Compound & Space group & System & measured & Theory & Average volume per atom [Å³ per atom] \\
\hline
anatase O$_{2}$Ti & - & uniaxial [100] strain of -1.5% & unstrained O2Ti (I41/amd): volume = 11.36 Å³/atom (diffraction) & DFT-r2SCAN & 11.4 \\
CaFH & F-43m, #216 & - & - & DFT-HSE06 & 13.5 \\